First-principles data

Formula  Symmetry  System  Functional  Volume [Å³/atom]  observed
PbMn₂SeTe₂  Imm2  -  r²SCAN  34  -
Hg2SeTe  R-3m  at 1.5 GPa  PET-OMat-S (machine-learned potential)  26  -
Hf₃GeO₈  P4̄m2  under 12 GPa  MACE-MPA-0 (machine-learned potential)  10  -
bixbyite lanthanum oxide  -  ε_biax = +1.6% in the (111) plane  r²SCAN  19  unstrained La2O3 (Ia-3): volume = 18.62 Å³/atom (diffraction)